Calculated properties

| Compound | Space group | System | experiment | Method | Remark | Highest-frequency Γ mode without LO–TO splitting [1/cm] |
|---|---|---|---|---|---|---|
| trigonal intermetallic TaW4Mo | P-3m1, no. 164 | - | - | HSE06 | without LO-TO splitting | 253 |
| trigonal ScInAlN3 (scandium indium aluminum nitride) | P3m1, no. 156 | - | - | PET-MAD-S 1.6 (machine-learned potential) | without LO-TO splitting | 714 |
| GaAl3PAs3 | Cm | -1.5% biaxial strain in the (010) plane, other dimensions held | - | r2SCAN | without LO-TO splitting | 437 |
| chalcopyrite CuGaSe2 | I-42d | - | highest zone-centre phonon = 257 cm⁻¹ (polarised infrared reflectivity) | LDA | without LO-TO splitting | 252 |